Cs<sub>2</sub>TeOF<sub>4</sub> (space group Cmcm, orthorhombic)
functional: HSE06
calculated largest spacing between adjacent energy levels near the Fermi level: 6.665 eV
calculated gap between the highest occupied and lowest unoccupied levels: 6.665 eV

In5Al3Sb8 (space group Pm), neutral In vacancy (site 4 of 5), 32-atom cell
functional: HSE06
calculated largest spacing between adjacent energy levels near the Fermi level: 0.768 eV
calculated gap between the highest occupied and lowest unoccupied levels: 0.000 eV

Rb<sub>3</sub>FrSe<sub>2</sub> (space group P-4m2, tetragonal)
functional: HSE12
calculated largest spacing between adjacent energy levels near the Fermi level: 2.630 eV
calculated gap between the highest occupied and lowest unoccupied levels: 2.630 eV

CoCl<sub>3</sub>, neutral chlorine vacancy defect in a sheet, supercell of 32 atoms
functional: HISS
calculated largest spacing between adjacent energy levels near the Fermi level: 1.945 eV
calculated gap between the highest occupied and lowest unoccupied levels: 1.171 eV
net μ<sub>spin</sub> per cell: 3 μ_B
maximum local spin moment: 2.199 μ_B

orthorhombic Ba2SiO4 (space group Pnma), Fe substituting for Si, 1 in 4
functional: HSE06
calculated largest spacing between adjacent energy levels near the Fermi level: 2.280 eV
calculated gap between the highest occupied and lowest unoccupied levels: 2.280 eV
net μ<sub>spin</sub> per cell: 4 μ_B
maximum local spin moment: 3.045 μ_B

HfAg<sub>2</sub>RbCsSe<sub>4</sub> (space group P2, monoclinic), bismuth-for-hafnium substitution, 1 out of 4
functional: HSE06
calculated largest spacing between adjacent energy levels near the Fermi level: 1.719 eV
calculated gap between the highest occupied and lowest unoccupied levels: 0.780 eV
net μ<sub>spin</sub> per cell: 1 μ_B
maximum local spin moment: 0.178 μ_B

In3GaAl4As8 (space group Cm), neutral In vacancy (site 3 of 3), 32-atom cell
functional: EV93
calculated largest spacing between adjacent energy levels near the Fermi level: 0.864 eV
calculated gap between the highest occupied and lowest unoccupied levels: 0.000 eV

anticotunnite Li<sub>2</sub>O
functional: DD-RSH-CAM
calculated largest spacing between adjacent energy levels near the Fermi level: 9.706 eV
calculated gap between the highest occupied and lowest unoccupied levels: 9.706 eV
expt.: Li2O (Fm-3m): optical gap 6.6 eV (optical absorption)